HfO$_{2}$ (hafnia), two-dimensional structure, biaxial strain ε$_{∥}$ = -1.2% / GLLB-SC / calculated min. direct gap 8.227 eV
MgZn$_{5}$O$_{6}$ (Cm), biaxially strained by -0.75% in the (001) plane / rigid-ion Morse (force field) / cell volume per atom 12 Å^3/atom
BaSrF4 (P4/mmm), +1% biaxial strain in the (100) plane / PET-MAD-S 1.6 (machine-learned potential) / elastic strain energy 1.430 meV/atom / average in-plane stress (σ$_{xx}$ + σ$_{yy}$)/2 (tensile > 0) 1.208 GPa
VHfS$_{2}$Se$_{2}$, two-dimensional structure / PW91 / DOS near E$_{F}$ (about ±0.2 eV) 0.464 states/eV per atom / near-E$_{F}$ spin polarization 70.99 % / largest single-site spin moment (m$_{max}$) 1.066 Bohr magnetons
CdPTe$_{3}$ (C2/m), [100] axis strained uniaxially by -2.25% / PET-OMAD-S+D3(BJ) (machine-learned potential) / elastic strain energy 2.501 meV/atom / uniaxial stress σ (positive in tension) -1.273 GPa
CoNi$_{2}$Al (R-3m) / PET-OMat-S (machine-learned potential) / cell volume per atom 12 Å^3/atom
Y$_{2}$Sc$_{3}$N$_{5}$ (Immm) / DFT (PBEsol) / lowest optical-branch frequency at the BZ center (negative for an imaginary mode) 102.1 cm⁻¹
ZrSnTe$_{4}$, two-dimensional structure / DFT-LDA / a 3.881 Å / b-axis lattice constant 7.088 Å / mean distance to the closest neighbouring atom 2.875 Å / geometric thickness (center to center of the outermost atoms) 3.554 Å / minimum first-shell distance around Zr 2.863 Å / longest center-to-vertex distance in the Zr coordination polyhedron 2.874 Å
Fe$_{3}$Pd$_{2}$BiAs (Fd-3m) / DFT (PBE) / formation energy per atom 0.1 eV per atom
Sr2TiSnO6 (P4/m) / PW91 / electron effective mass m* 0.45 m₀
Bi2ScAlO6 (R3) / RPBE (remark: doubtful) / directional harmonic mean hole mass ⟨1/m$_{h}$*⟩⁻¹ 1.814 m₀
LaZrBr$_{2}$, two-dimensional structure / DFT-LDA / DOS near E$_{F}$ (about ±0.2 eV) 1.196 states/eV per atom
L12 Pt3Ga (Pm-3m) / DFT (PBE) / cell volume per atom 15 Å^3/atom [expt.: Pt3Ga (P4/mbm): volume 14.76 Å³/atom (diffraction)]
FeCl$_{2}$ (ferrous chloride) (R-3m) / LDA (VWN) / net magnetic moment μ 1.3 μB per atom [expt.: saturation moment per atom 1.467 μB (single crystal, in a saturating field, 4.2 K, saturation magnetisation above the metamagnetic transition)]
ZrTaPtZn (P4mm) / PET-MAD-S 1.6 (machine-learned potential) / formation energy per atom -0.4 eV per atom
WSeTe (P63mc) / r²SCAN+rVV10 / calculated min. direct gap 1.382 eV
SnSSe, two-dimensional structure / r2SCAN meta-GGA / ionization energy 6.5 eV
NiSi$_{3}$P$_{4}$ (I-42m), biaxially strained by -0.75% in the (110) plane / SevenNet-l3i5+D3(BJ) (machine-learned potential) / elastic strain energy 0.692 meV/atom / average in-plane stress (σ$_{xx}$ + σ$_{yy}$)/2 (tensile > 0) -0.870 GPa
Ga$_{5}$As$_{2}$Sb$_{3}$ (R3m), [0001] axis strained uniaxially by -3% / PET-OMAD-S (machine-learned potential) / elastic strain energy 6.948 meV/atom / uniaxial stress σ (positive in tension) -2.828 GPa
Hf3ZrO8 (I-42m) / DFT (PBE) / calculated bandgap energy 4.5 eV
Co$_{3}$PtSi$_{4}$ (R3) / optB88-vdW (remark: doubtful: it includes the strain energy of another functional's geometry) / formation energy per atom -0.4 eV per atom
In3GaTeSe3 (P3m1) / PET-MAD-S 1.6+D3(BJ) (machine-learned potential) / cell volume per atom 30 Å^3/atom
TiPt6Si6 (P6/mmm), at 10 GPa / DFT (PBEsol) / a 5.348 Å / length of lattice vector c 7.593 Å / density 12.25 g/cm3 / mean distance to the closest neighbouring atom 2.453 Å
TaCrN$_{2}$ (P4/mmm) / PET-OMat-S (machine-learned potential) / lowest optical-branch frequency at the BZ center (negative for an imaginary mode) -113.7 cm⁻¹
YGaN$_{2}$ (P4/mmm), with the lattice vectors of YInN$_{2}$ / DFT (PBE) / calculated bandgap energy 0.0 eV
Y5Co2Sb (I4/mcm) / DFT (PBE) / cell volume per atom 24 Å^3/atom
W$_{2}$V$_{2}$S$_{5}$Se$_{3}$ (P3m1) / PBE+D3(BJ) / DOS near E$_{F}$ (about ±0.4 eV) 0.277 states/eV per atom / near-E$_{F}$ spin polarization -12.12 % / largest single-site spin moment (m$_{max}$) 0.765 Bohr magnetons
A15 V3As (Pm-3n), +0.5% biaxial strain in the (110) plane / DFT (PBEsol) / cell volume per atom 13 Å^3/atom
PdCuIn (P3m1) / DFT-LDA / formation energy per atom -0.3 eV per atom
MoZrN$_{2}$ (P6$_{3}$/mmc) / DFT (PBE) / cell volume per atom 11 Å^3/atom
CaNiSb (I4$_{1}$md) / DFT (PBE) / a 4.305 Å / length of lattice vector c 44.66 Å
InSbCl3I3 (P3), on the lattice of BiSbCl3I3 / PBE+D3(BJ) (remark: without LO-TO splitting) / top zone-centre optical mode 233 cm⁻¹